First-principles data

formula & space group & case & theory & remark & result & experiment \\
\hline
La$_{2}$FeAlO$_{6}$ & Fm$\bar{3}$m & - & hybrid DFT (HSE06) & doubtful: the step to a band edge, which was taken from another method's bands, may not hold here & calculated E$_{gap}$ 0.25 eV & - \\
MnCdO$_{2}$ & P4/mmm & on the lattice of MgCdO2 & DFT (LDA) & - & density of states N(E) averaged over approximately E$_{F}$ ± 0.2 eV 0.190 states/eV per atom; average electron speed at the Fermi level 3.181 10⁵ m/s; spin polarization P close to the Fermi level 49.54 %; highest spin moment of any atom 4.394 μ_B & - \\
MgZnO2 & R-3m & +1% biaxial strain in the (0001) plane & WC & - & calculated lowest direct band-gap energy E$_{dir}$ 2.607 eV & MgZnO2 (alloy, P63mc): band gap 4.5 eV (film) \\
PtPb & P6$_{3}$/mmc & - & PET-OMAD-S (machine-learned potential) & - & frequency of the lowest Γ-point optical mode (negative values denote imaginary frequencies) 70.94 cm^-1 & - \\
ZrSeTe & - & atomically thin sheet & DFT-PBEsol & doubtful & E$_{vac}$ − E$_{VBM}$ 5.61 eV & - \\
PdPtNi2O4 & C2/m & -1.2% biaxial strain in the (100) plane & DFT (LDA) & - & d$_{max}$ from Pd to its first coordination shell 1.972 angstrom; out-of-plane strain normal to (100) 0.702 % & - \\
SnGeSi$_{6}$ & P$\bar{4}$2m & at 3 GPa & PBE0 & - & calculated lowest direct band-gap energy E$_{dir}$ 1.363 eV & - \\
Mn3SiO5 & C2/m & - & PBE+U & - & highest spin moment of any atom 4.630 μ_B & - \\
InScN$_{2}$ & P3m1 & - & PET-OMat-S (machine-learned potential) & - & second-order elastic constant C$_{44}$ 48.80 GPa & - \\
GeSi$_{2}$N$_{4}$ & Pm & at 10 GPa & DFT-PBEsol & - & d$_{max}$ from N to its first coordination shell 1.824 angstrom; relative change in volume ΔV/V$_{0}$ -4.124 % & - \\
Ta$_{2}$NbCN$_{2}$ & Pm & - & DFT-PBEsol & - & ΔH$_{f}$ -1.01 eV per atom & - \\
HfWTi$_{2}$O$_{8}$ & Imm2 & - & DFT (r2SCAN) & - & net magnetization 0.17 Bohr magnetons per atom & - \\